Simulation summary

| compound | symmetry | system | method | remark | result | measured |
|---|---|---|---|---|---|---|
| KYZr2O6 | Amm2 | - | LAK | - | harmonic mean of the directional hole effective masses 1.707 m₀ | - |
| intermetallic CrVBi₂ | P-3m1 | - | PET-OMat-S (machine-learned potential) | without LO-TO splitting | top zone-centre optical mode 215 cm^-1 | - |
| HfZr3CN3 | R3m | - | r²SCAN | - | average DOS within approximately ±0.2 eV of the Fermi level 0.289 states/eV per atom | - |
| ordered TlGaS₀.₅Se₁.₅ | - | 2D sheet | GGA-PBE | - | enthalpy of formation -0.35 eV atom⁻¹ | - |
| ordered Sc₀.₅In₀.₂₅Al₀.₂₅N | Pmmm | at 15 gigapascals | PET-MAD-S 1.6 (machine-learned potential) | - | average volume per atom 10.3 Å³ per atom | - |
| In₆P₅As | C222 | -2.4% equibiaxial strain in (001) | LDA | - | elastic strain energy 8.734 meV atom⁻¹; mean in-plane stress σ_∥ (positive = tensile) -2.358 GPa | - |
| L12 Ga₃Sc | - | - | r²SCAN | doubtful | Fermi velocity averaged over the Fermi surface 6.411 10⁵ m/s | - |
| SnGeS4 | - | sheet | GGA-PBE | - | CBM depth below vacuum 5.58 eV | - |
| hafnium thallium aluminum arsenide (HfTlAlAs₂) | P-4m2 | - | GGA-PBEsol | - | enthalpy of formation -0.15 eV atom⁻¹ | - |
| calcium manganese oxide (CaMnO₃) | R-3 | - | PET-OMat-S (machine-learned potential) | - | min. optical phonon freq. at Γ (imag. as negative) 194.6 cm^-1 | - |
| ordered CsZnCl₁.₅Br₁.₅ | P-6m2 | +2.4% (10-10) biaxial strain, out-of-plane dimension fixed | PBE0@PBE | - | computed lowest direct band-gap energy E_dir 5.388 eV | - |
| nickel germanide (NiGe) | Pm-3m | - | MACE-MPA-0 (machine-learned potential) | - | average volume per atom 13.2 Å³ per atom | NiGe (Pnma): volume = 13.40 Å³/atom (diffraction) |
| 2H-SnS₂ | - | - | PBE+D3(BJ)+SOC | doubtful: it includes the strain energy of another functional's geometry | total-energy difference E − E_Fd-3m -5.30 meV atom⁻¹ | - |
| SrRu2As2 | I4/mmm | -3% uniaxial strain along [100] | GGA-PBEsol | - | unit-cell parameter c 11.22 Å; D_calc 7.683 g/cm³; average distance from each atom to its closest neighbor 2.572 Å; shortest Ru nearest-neighbour distance 2.389 Å; distance from Ru to its farthest first-shell neighbor 2.417 Å; average lateral strain 1.435 % | unstrained SrRu2As2 (ThCr2Si2-type tetragonal, I4/mmm): a = 4.171, c = 11.184 Å (powder XRD) |
| Be4I5Br3 | P1 | -0.5% biaxial strain in the (001) plane | r²SCAN+D3(BJ) | - | computed energy gap 4.73 eV | - |
| ordered Ta₀.₇₅Nb₀.₂₅C | Fmmm | - | AM05 | - | average volume per atom 11.0 Å³ per atom | - |